Computed values

r2SCAN+rVV10 gives La4ZnTe3 (space group Pm-3m) a mean atomic volume of 33.1 Å^3/atom. DFT-r2SCAN predicts that TaNb5C6 (space group C2/m) has a total magnetic moment per atom of 0.00 μB per atom. r2SCAN+D4 predicts that gallium(III) selenide (Ga2Se3) (space group P21/m) has a theoretical density of 4.64 g cm⁻³ and an E_compound − E_competing phases of 44 meV atom⁻¹. r2SCAN+rVV10 gives a boron interstitial in HgBiAs (space group P3m1) an E_bind (single B interstitial) of -1.56 eV, a ΔV on adding one B atom of 13.1 Å3 and a net spin moment change of the simulation cell after inserting one boron atom of 0.00 μB. NEVPT2 predicts that NaMgP (space group P4/nmm) has a ligand-field excitation energy to the ⁴T_1(F) state of cobalt(II) of 0.645 eV and a Co²⁺ ⁴A_2 → ⁴T_1(P) transition energy of 2.18 eV. DFT-r2SCAN gives Nb2W3Mo4(10-10) surface (space group P-3m1) a work function of 3.96 eV. r2SCAN+rVV10 gives C14 HfAl2 a compression modulus of 130 GPa. RPBE gives Ba3Ag4Au4(114) surface (space group Immm) an adsorption energy of atomic hydrogen at the GGA-RPBE level of 0.00 eV. r2SCAN+rVV10 gives Y3GeSe2(001) surface (space group Immm) a surface energy of 1.04 J/m^2. DD-RSH-CAM with spin-orbit coupling predicts that RbNa2Ag3P2 (space group R-3m) has a calculated smallest vertical gap relative to the band gap Eg, both from DD-RSH-CAM of 0.07 eV. DFT-r2SCAN predicts that MgZn2O3 (space group Immm) has a theoretical density of 5.87 g cm⁻³, an E_compound − E_competing phases of 65 meV atom⁻¹ and a cohesive energy of 4.21 eV/atom. DFT-r2SCAN gives Mn31AuN32 (space group I4/mmm) a ΔHf of -0.50 eV/atom. DFT-r2SCAN predicts that ThB2O5 (space group C2/c) has a compression modulus of 76 GPa. DFT-r2SCAN predicts that Ba2NbO(PO4)2F (space group P21) has a ΔHf of -3.06 eV/atom. In the lab, TmCu2Ge2 (I4/mmm) shows a volume of 16.46 Å³/atom (diffraction). DFT-r2SCAN gives TmCu2Ge2 (space group I4/mmm) a mean atomic volume of 16.3 Å^3/atom. an optimally tuned hybrid (PBE-based, with a spin-orbit correction) gives Rb3W2N5 (space group I41) a calculated direct–fundamental bandgap difference (optimally tuned hybrid functional) of 0.02 eV.